First-principles data

- 2H-carborundum (P6_3mc, No. 186), +2% biaxial strain in the (0001) plane: r²SCAN E_strain 14.75 meV per atom, average in-plane stress (tensile positive) 11.54 GPa
- tantalum zirconium carbide (TaZr2C3) (P-6m2, No. 187): SevenNet-l3i5 (machine-learned potential) E_f -0.55 eV atom⁻¹
- indium telluride (In3Te4) (R-3m, No. 166), +0.8% biaxial strain in the (0001) plane: PBE+D3(BJ) near-Fermi-level density of states (DOS, window half-width ≈ 0.2 eV) 0.243 states/eV per atom, E_strain 0.878 meV per atom, average in-plane stress (tensile positive) 0.582 GPa
- gallium aluminum indium oxide (GaAl2InO6) (R3, No. 146), +2.25% shear strain between [1-100] and [0001]: r²SCAN (remark: doubtful) hole eff. mass (directional harmonic avg.) 1.808 m_0
- chromium monoselenide (P6_3/mmc, No. 194): GGA-PBEsol (remark: not the ground state) atomic volume 16.9 A^3/atom [measured: volume = 17.97 Å³/atom (diffraction)]
- zirconium titanium nitride (ZrTiN2) (P4/mmm, No. 123), +2.25% biaxial strain in the (100) plane: GGA-PBEsol near-Fermi-level density of states (DOS, window half-width ≈ 0.2 eV) 0.423 states/eV per atom, average Fermi velocity 7.162 10⁵ m/s, E_strain 17.98 meV per atom, average in-plane stress (tensile positive) 11.52 GPa
- AlBIn2N4 (I-4, No. 82), +2% biaxial strain in the (001) plane: HSE06 calculated smallest direct gap 2.420 eV
- indium aluminum sulfide (In3AlS4) (I-42m, No. 121): GGA-PBEsol atomic volume 23.2 A^3/atom
- sodium lithium tantalum oxide (NaLiTa2O6) (R3, No. 146), -1.5% uniaxial strain along [1-100]: GGA-PBEsol (remark: doubtful) hole eff. mass (directional harmonic avg.) 2.304 m_0
- BrClN2Zr2 (Pmm2, No. 25), -0.8% biaxial strain in the (001) plane: PBE+D3(BJ) distance from N to its farthest first-shell neighbor 2.142 Å, strain along the (001) plane normal 0.779 %
- C3GeSi2 (Cm, No. 8): GGA-PBEsol near-Fermi-level density of states (DOS, window half-width ≈ 0.4 eV) 0.186 states/eV per atom
- zinc mercury sulfide (ZnHgS2) (P-4m2, No. 115): Stillinger-Weber (force field) G_VRH 21.81 GPa, Hill Young's modulus EH 59.80 GPa, elastic stiffness constant C11 124.0 GPa, elastic stiffness constant C12 52.23 GPa, elastic stiffness constant C13 61.59 GPa, elastic stiffness constant C33 99.48 GPa
- tungsten chromium boride (WCr2B3) (Amm2, No. 38), +2% biaxial strain in the (001) plane: GGA-PBEsol atomic volume 9.2 A^3/atom
- intermetallic MnFePdNi5 (P4/mmm, No. 123): GGA-PBE (remark: doubtful) magnetic moment 1.25 Bohr magnetons per atom
- CsLuF4 (R-3m): GGA-PBE electron band mass 0.46 m_0
- PdCoSi4 (R-3m): LDA near-Fermi-level density of states (DOS, window half-width ≈ 0.2 eV) 0.173 states/eV per atom
- WMoS4, sheet, -1.5% biaxial strain in its plane: TPSS electron affinity (EA) 3.98 eV
- GaAlNP (P3m1), at 3 GPa: PET-OMat-S (machine-learned potential) softest optical mode frequency at q = 0 (negative if unstable) 69.01 cm^-1
- GeSi11 (P-4m2, No. 115), +3.6% biaxial strain in the (001) plane, other dimensions held: revPBE electron band mass 0.29 m_0
- gallium aluminum nitride (GaAlN2) (P3m1, No. 156): SCAN calculated smallest direct gap 3.328 eV
- TaO2F (P4/mmm): GW (G0W0@PBE) calculated E_gap 3.14 eV [measured: TaO2F (Pm-3m): optical gap = 4.1 eV (powder, diffuse reflectance)]
- lutetium monosulfide (F-43m, No. 216): GGA-PBE near-Fermi-level density of states (DOS, window half-width ≈ 0.2 eV) 0.507 states/eV per atom, average Fermi velocity 5.885 10⁵ m/s, G_VRH 13.83 GPa, Hill Young's modulus EH 38.80 GPa, relative energy (rocksalt phase = 0) 376.4 meV per atom
- La4Zr3O12 (R-3): MACE-MPA-0 (machine-learned potential) (remark: without LO-TO splitting) top zone-centre optical mode 696 cm^-1
- cubic perovskite PbSnO3 (Pm-3m): PBE0@PBE calculated E_gap 3.73 eV [measured: PbSnO3 (Fd-3m): band gap = 2.8 eV (powder, UV-vis diffuse reflectance)]